NbVO5 (space group #8); r²SCAN+D4; volume 13.0 Å3/atom
half-Heusler HfPdSn (space group F-43m); r²SCAN+rVV10; heat of formation -0.79 eV/atom
Tm2BC2 (space group #139), (110) surface; RPBE; activation barrier E_a for dissociating gaseous NH3 on the surface, calculated with the RPBE functional 0.00 eV; RPBE energy barrier for NH3 dissociation from the molecularly adsorbed state 0.53 eV; NH3 dissociation TS energy (RPBE) -0.07 eV; adsorption energy of intact NH3 (RPBE) -0.60 eV; DFT-RPBE energy of side-by-side NH3 dissociation products -1.53 eV
NbS2Cl2 (space group C2/m); HSE06+D3; calculated minimum vertical gap between the valence and conduction bands 2.40 eV; calculated density 3.67 g/cc; vs expt.: density 3.45 g/cm³ (monoclinic, X-ray density)
Ru2TiSi (space group #225); r2SCAN meta-GGA; heat of formation -0.97 eV/atom
ZrS2Br2 (space group #2); HSE06+D3; volume 25.0 Å3/atom
GaSb, doped with 10^18.5 cm⁻³ Cd, grown at 520 °C with anion share 0.5; VASP (PBEsol with hybrid band edges); log₁₀ of the free-hole density n_h in cm⁻³ 18.51; base-10 logarithm of the compensating charge per cubic centimeter 14.09; dopant supersaturation -0.322 eV
YSn2 (space group #63); DFT (PBE); heat of formation -0.61 eV/atom; vs expt.: formation enthalpy -194.5 kJ/mol (direct isoperibol calorimetry)
KSiBO4 (space group #159); r2SCAN meta-GGA; calculated band gap 6.09 eV
MoS2: monolayer MoS2 with 1 Ni and 3 O added, structure 4b802b; our DFT code (PBEsol); energy change from the start -0.38 eV
H-form Si-substituted ATS-type GaPO4; r²SCAN-D4 geometry with tabulated atomic radii; limiting pore diameter 5.9 angstrom
GaAs with Zn impurities at 10^18.1 cm⁻³, grown at 875 °C under conditions corresponding to 0.5 on a scale from anion-poor (0) to anion-rich (1); VASP (PBEsol with hybrid band edges); log₁₀ of the free-hole density n_h in cm⁻³ 18.04; base-10 logarithm of the compensating charge per cubic centimeter 14.8; dopant supersaturation -0.898 eV
650 °C-grown MoS2 + 15% WS2 alloy (anion share 0.7, P dopant at 10^19.7 atoms/cm³); VASP (PBEsol with hybrid band edges) (remark: in holes, at the solubility limit); doping limit in cm⁻³ (log10) 15.73
TiBrCl (space group #164); HSE06+D3; calculated minimum vertical gap between the valence and conduction bands 1.71 eV; calculated density 4.13 g/cc; energy relative to competing phases 100 meV/atom
Si: the Si(001) surface with 1 F, 1 Si and 1 H added, structure 3e5430; our DFT code (PBEsol); energy change from the start -1.32 eV
CaLaNi4 (space group #216), (111) surface, ISPIN = 1; r²SCAN+rVV10; γ_surf 1.40 J m-2